DFT results

trigonal Pd17La2Sr5 (space group P-3m1, #164); DFT-r2SCAN; calculated E_g: 0.00 eV
monoclinic KBa7Cu4As7O32S (space group Pm, #6); r2SCAN+U; enthalpy of formation: -2.09 eV atom⁻¹
rhombohedral InBiO3 (space group R3c, #161); DFT-PBEsol; shear modulus G: 36 GPa; elastic modulus (E): 96 GPa
triclinic MoKTe2 (space group P-1, #2); r2SCAN+rVV10; total magnetic moment per atom: 0.00 μB per atom
trigonal Mg4CaSrN4 (space group P-3m1, #164), Te_{N}; a hydrogen-like model (on r2SCAN's band mass) (remark: a hydrogen-like estimate); HSE06 tellurium donor ionization energy: 0.01 eV; ionisation energy of the defect's deepest level with respect to the nearer band edge (HSE06): 0.01 eV
TiO2 (space group Pmmn), no spin; DFT-r2SCAN; volume per atom: 11.4 Å³/atom [experiment: TiO2 (P42/mnm): volume 10.39 Å³/atom (300 K, diffraction)]
wurtzite ZnS, P_{S}; r2SCAN+rVV10, against HSE06's band edges; acceptor ionisation energy (E_A − E_V): 0.96 eV; trap depth of the deepest defect level, relative to the nearest band edge: 0.96 eV; acceptor-related photoluminescence band maximum ħω_max: 2.20 eV; classical energy barrier to non-radiative capture at the defect: 3.63 eV
hexagonal Cu2Y (space group P6/mmm, #191); DFT-r2SCAN; calculated E_g: 0.00 eV [experiment: Cu2Y (Imma): band gap 0 eV (a metal, no gap)]
Sc2PbC (space group P63/mmc), (10-11) surface; DFT-r2SCAN; specific surface energy: 1.43 J m⁻²
PdPt5 (space group C2/m), (13-1) surface; DFT-r2SCAN; vacuum work function: 5.62 eV
cubic ScBi3S6 (space group Ia-3, #206); r2SCAN+rVV10; enthalpy of formation: -0.84 eV atom⁻¹
orthorhombic ReRbO4 (space group Pbcn, #60); r2SCAN+rVV10; calculated E_g: 4.71 eV